| compound | space group | case | theory | remark | result | experiment |
|---|---|---|---|---|---|---|
| InN | - | (110) film, with a thickness of about 8 Å | PBE | - | work function φ 4.46 eV | - |
| NbRu2Al | Fm-3m | neutral Al vacancy, 32-atom cell, from the pure elements | r²SCAN | - | defect formation enthalpy ΔH$_{f}$ 4.99 eV | - |
| Fe$_{2}$Co$_{3}$Ni$_{3}$ | P$\bar{4}$m2 | - | PBEsol | - | E$_{f}$ -0.05 eV/atom | - |
| GaAlP$_{2}$(010) surface | Pmc2$_{1}$ | 20.2-Å-thick slab | PBE+D3 | - | E$_{vac}$ − E$_{VBM}$ 5.33 eV | - |
| WMoTe$_{4}$ | Pmma | sheet, thickness 1 layer | optB88-vdW | - | E$_{vac}$ − E$_{CBM}$ 3.75 eV | - |
| In2Ga4PAs5 | Pm | Ti substituting for In (next to 2 As and 2 P), 1 in 4 | PBEsol | doubtful: it includes the strain energy of another functional's geometry | substitutional energy 0.18 eV | - |
| MoSiC$_{2}$ | P6$_{3}$mc | neutral missing molybdenum atom, 32-atom supercell, elemental reference states | PBEsol | doubtful: it includes the strain energy of another functional's geometry | defect formation enthalpy ΔH$_{f}$ 2.70 eV | - |
| ZrIn$_{3}$CN$_{3}$ | Pm$\bar{3}$m | - | PET-OMat-S (machine-learned potential) | - | mixing energy relative to In$_{4}$CN$_{3}$ and Zr$_{4}$CN$_{3}$ in the Pm$\bar{3}$m structure 37.97 meV/atom | - |
| K$_{2}$TaNbO$_{6}$ | P4/mmm | - | LDA | - | E$_{f}$ -3.09 eV/atom | - |
| chalcopyrite CuInSe2 | I-42d | - | HSE06 | - | computed largest spacing between adjacent energy levels near the Fermi level 0.781 eV; computed energy separation between the highest filled and lowest empty states 0.781 eV | band gap = 1.02 eV (chalcopyrite, 300 K) |
| CsKPtCl$_{3}$Br$_{3}$(11$\bar{2}$0) surface | R3m | 3.7-Å-thick slab | r2SCAN+D3(BJ)-ATM | - | E$_{vac}$ − E$_{CBM}$ 4.53 eV | - |
| ferroelectric NaNO$_{2}$(110) surface | - | 11.9-Å-thick slab | PBEsol | - | computed E$_{g}$ 2.42 eV | bulk NaNO2 (Imm2): optical gap = 3.22 eV (77 K, optical absorption onset) |
| CsRbAu$_{2}$Se$_{2}$ | - | (010) film, thickness ≈ 11 Å, indices referred to the ordered cell | RPBE | - | E$_{vac}$ − E$_{VBM}$ 3.91 eV | - |
| InAlP$_{2}$ | P$\bar{4}$m2 | lead substituting for indium, substituted fraction x = 1/8 | HSE06 | - | computed largest spacing between adjacent energy levels near the Fermi level 1.010 eV; computed energy separation between the highest filled and lowest empty states 0.000 eV | In0.5Al0.5P (zincblende random alloy, F-43m): smallest direct gap = 2.6 eV (film, low-temperature optical absorption) |
| wurtzite GaN(10$\bar{1}$0) surface | - | 5.6-Å-thick slab | RPBE+D3 | doubtful: it includes the strain energy of another functional's geometry | γ$_{surf}$ 1.61 J/m2 | - |
| Co3Ag | Pmmn | (100) surface, 6.2 Å film | PBE | - | work function φ 4.81 eV | - |
| GaAlN$_{2}$(11$\bar{2}$0) surface | P3m1 | 6.3-Å-thick slab | LDA | - | E$_{vac}$ − E$_{VBM}$ 6.18 eV | - |
| wurtzite CdTe(11$\bar{2}$0) surface | - | 4.6-Å-thick slab | HSE06@PBE | - | computed E$_{g}$ 2.97 eV | CdTe (P63mc): band gap = 1.47 eV (film, UV-Vis absorption) |
| LaYAl$_{2}$O$_{6}$ | R32 | - | LDA | - | volume 10.2 Å3/atom | - |
| NbMoS$_{4}$ | P$\bar{6}$m2 | neutral sulfur antisite on the niobium site, 24-atom host supercell | GFN1-xTB (tight binding) | - | mean density of states in a window of roughly ±0.4 eV centred on E$_{F}$ 0.338 states/eV per atom | - |
| Pt$_{2}$GeSi(100) surface | Pmma | 9.8-Å-thick slab | LDA | - | mean density of states in a window of roughly ±0.2 eV centred on E$_{F}$ 0.192 states/eV per atom | - |
| Ta$_{2}$Nb$_{3}$N$_{5}$ | Amm2 | - | WC | - | mean density of states in a window of roughly ±0.2 eV centred on E$_{F}$ 0.076 states/eV per atom | - |
| tetragonal SiS$_{2}$ | - | - | PBE | - | Voigt–Reuss–Hill shear modulus 18.83 GPa; E$_{VRH}$ 45.04 GPa; elastic stiffness coefficient c$_{11}$ 49.90 GPa; elastic stiffness coefficient c$_{12}$ -2.72 GPa; elastic stiffness coefficient c$_{13}$ 22.80 GPa; elastic stiffness coefficient c$_{33}$ 46.57 GPa | - |
| HgZnSe$_{2}$ | P3m1 | - | SevenNet-l3i5 (machine-learned potential) | - | E$_{f}$ -0.42 eV/atom | - |